Ag<sub>3</sub>Cu<sub>3</sub>In<sub>2</sub> in Pmm2 by DFT (PBEsol) => largest Ag–ligand distance in the first coordination shell 3.285 Å
GeSiO<sub>4</sub> in P2<sub>1</sub>, uniaxial [001] strain of +0.8% by RPBE+D3 => conduction-band effective mass 0.64 m_e
ScAlO3 in Cm, +1% biaxial strain in the (100) plane by DFT (PBE) => volume 11.6 Å³ per atom [experiment: unstrained ScAlO3 (Pnma): volume 9.30 Å³/atom (293 K, diffraction)]
B2 IrAl by DFT (PBE) => volume 13.8 Å³ per atom
InAl<sub>2</sub>As<sub>2</sub>Sb in P3m1 by DFT (PBEsol) => volume 26.5 Å³ per atom
MgGeNP in P3m1 by DFT (r2SCAN) => enthalpy of formation -0.49 eV/atom
Al<sub>2</sub>TiO<sub>5</sub> in Cmc2<sub>1</sub>, uniaxial [010] strain of +2% by PET-MAD-S 1.6 (machine-learned potential) => volume 10.3 Å³ per atom
InGa2Al3N6 in P3m1, -1.6% biaxial strain in the (10-10) plane by DFT (PBE) => volume 11.6 Å³ per atom